formula  space group  measured  method  volume [Å³/atom]
bcc Fe  Im-3m  volume 11.70 Å³/atom (8 K, diffraction)  r2SCAN  11.7
LiBi4Sb4InTe14  P2/m, No. 10  -  MACE-MPA-0+D3(BJ) (machine-learned potential)  31.7
zirconium(IV) oxide  P42/nmc, No. 137  volume 11.16 Å³/atom (diffraction)  PET-OMat-S (machine-learned potential)  11.6
dhcp Co  P63/mmc  Co (Fm-3m): volume 11.17 Å³/atom (diffraction)  PBEsol  10.5
hcp Ag  P63/mmc  volume 17.81 Å³/atom (diffraction)  PBEsol  16.7
ordered Al0.75In0.25As0.25Sb0.75  R3m, No. 160  -  PBEsol  28.7
ordered LiIn0.25Ga0.75Se2  R3m, No. 160  -  MACE-MPA-0+D3(BJ) (machine-learned potential)  23.5
ordered Sn0.25Si0.75C  P-43m, No. 215  -  PBEsol  11.6